Simulation summary

crystal & symmetry & case & functional & remark & result & experiment \\
\hline
AgAuF4 & I4/mcm & -1% biaxial strain in the (001) plane & r²SCAN & - & lattice constant a 5.647 Å; lattice constant c 10.90 Å; density 7.281 g/cm³; mean distance to the nearest neighbour 2.048 Å; shortest distance from Ag to its first shell of neighbours 2.478 Å; longest distance from Ag to its first shell of neighbours 2.478 Å & unstrained AgAuF4 (I4/mcm): a = 5.791, c = 10.817 Å (synchrotron powder XRD) \\
Ge$_3$SSe$_5$ & - & ultrathin sheet, fixed Pt$_3$SSe$_5$ cell & GGA-PBE & doubtful & electron affinity 5.77 eV & - \\
trigonal Sc$_2$GaN$_3$ & P3m1 & - & TASK & - & calculated smallest direct gap 3.652 eV & - \\
monoclinic ordered GaP$_{0.125}$As$_{0.875}$ & Cm & shear strain of +3.6% between the [001] and [010] directions & GGA-PBE & - & energy relative to the unstrained cell 4.241 meV/atom; shear stress 1.614 GPa & - \\
trigonal ZnHgCdTe$_3$ & P3m1 & - & MACE-MPA-0 (machine-learned potential) & - & formation energy -0.37 eV/atom & - \\
Sc3InN4 & C2/c & - & GGA-PBE & - & volume 11.9 Å³/atom & - \\
ferroelectric orthorhombic HfO$_2$ & - & -2.4% [010] uniaxial strain & PET-MAD-S 1.6 (machine-learned potential) & - & energy relative to the unstrained cell 6.874 meV/atom; uniaxial stress, positive in tension -8.024 GPa & - \\
rock salt ScS & - & +1% equibiaxial strain in (001) & MACE-MPA-0 (machine-learned potential) & without LO-TO splitting & highest zone-center phonon 288 cm-1 & - \\
L10 PtCo & P4/mmm & spins antiparallel between neighbouring (100) planes & GGA-PBE & - & density of states within about 0.4 eV of the Fermi level 1.483 states/eV per atom; largest spin moment on one atom 1.691 μB & PtCo (P4/mmm): ordered moment 1.7 μB (for Co, on a powder) \\
orthorhombic Zr$_4$CN$_3$ & Cmmm & - & DFT-LDA & - & density of states within about 0.2 eV of the Fermi level 0.278 states/eV per atom & - \\
hexagonal Ni$_{10}$ZrBa & P6/mmm & - & PET-OMat-S (machine-learned potential) & without LO-TO splitting & highest zone-center phonon 342 cm-1 & - \\
FeS & P4/nmm & - & DFT-LDA & - & formation energy -0.70 eV/atom & FeS (phase not stated): formation enthalpy -96.2 kJ/mol (298 K) \\